[MS-B86bl] P₂Pd₂Zr in P3̄m1: computed E_gap = 0.00 eV
[HSEsol] ThCr2Si2-type Ir₂Si₂Sm: computed E_gap = 0.00 eV
[HSE06] BeCaP₄SiSn in I4̄: computed E_gap = 1.80 eV
[DD-r2SCANH] manganese thiogallate in I4̄, -1.5% (001) biaxial strain: computed E_gap = 3.61 eV [experiment: unstrained MnGa2S4 (I-4): band gap 3.75 eV (single crystal, along c, spectroscopic ellipsometry)]
[HISS] AlBa₄Mg in P4/mmm: computed E_gap = 0.00 eV
[CAM-B3LYP] monoclinic nickel diphosphide in C2/c: computed E_gap = 3.66 eV [experiment: optical gap 0.73 eV (300 K, direct)]
[HSE12s] Hf2Sn in I4/mmm: computed E_gap = 0.00 eV
[HSE06] RhV₈ in I4/mmm: computed E_gap = 0.00 eV
[HSE06] Hf₂N₂Se in P3̄m1: computed E_gap = 1.43 eV
[HSE06] Hf₅Si in R32, in the unit cell of Ti₅Si: computed E_gap = 0.00 eV
[HSE06] CGe₉Si₂ in P3m1: computed E_gap = 0.00 eV
[rSCAN] rutile GeO2 in P42/mnm: computed E_gap = 2.44 eV [experiment: band gap 4.68 eV (rutile)]
[PBEsol] Al₅Nb₃ in Cmmm: computed E_gap = 0.00 eV
[LDA] As₃Ga₇P₃Sb in R3m, +2.4% uniaxial deformation along [0001]: computed E_gap = 0.00 eV
[HSEsol] ordered AlTlS₀.₅Se₁.₅ in P3m1 (remark: doubtful: the gap is so narrow that the bands may be crossed or inverted): computed E_gap = 0.09 eV
[WC] rock-salt magnesium oxide: computed E_gap = 4.59 eV [experiment: band gap 7.5 eV (rocksalt, direct)]
[HSE06@PBE] lanthanum lutetium oxide in P3m1, at p = 3 GPa: computed E_gap = 6.06 eV [experiment: LaLuO3 (perovskite, Pnma) at ambient pressure: optical gap 5.6 eV]
[HLE17] InN₃ScY in I4mm, -0.8% (001) biaxial strain: computed E_gap = 1.12 eV
[PBEsol+D3] InPS3Se in P1, +1.5% uniaxial strain along [001]: computed E_gap = 2.02 eV
[HSE06] CaLaPdZn in Amm2: computed E_gap = 0.00 eV
[DD-r2SCANH] ordered Ga₀.₇₅Al₀.₂₅P₀.₂₅As₀.₇₅ in Pmm2, -1.5% (001) biaxial strain: computed E_gap = 1.93 eV
[LDA] CN₂Nb₂W in Pm: computed E_gap = 0.00 eV
[MS-B86bl] V4Ni in C2/m, +3% biaxial strain in the (001) plane: computed E_gap = 0.00 eV
[HSE06] Rh3Cu6InSn2 in C2/m: computed E_gap = 0.00 eV
[HSE06+D3(BJ)] FIO₂Tl₂ in Pmm2: computed E_gap = 0.00 eV
[r2SCAN+rVV10] CrS in P63/mmc (remark: not the ground state): computed E_gap = 0.00 eV
[MGGAC] Ba₂LaNbO₆ in I4/m, -1.6% uniaxial deformation along [100]: computed E_gap = 3.77 eV
[N12] magnesium germanium nitride in R3̄m, +1.5% (101̄0) biaxial strain: computed E_gap = 2.37 eV [experiment: MgGeN2 (Pna21): band gap 4.28 eV (film, optical transmittance)]
[HSE06+D3] CdS₃Si in R3̄: computed E_gap = 2.35 eV
[HSE06] K3LuBr6 in R3: computed E_gap = 5.78 eV
[LDA] MgAgAs-type GePtTi, +2% [001] uniaxial strain, lateral dimensions fixed: computed E_gap = 0.82 eV
[HISS] germanium disulfide in I4₁/amd: computed E_gap = 2.12 eV [experiment: GeS2 (amorphous): optical gap 3.07 eV]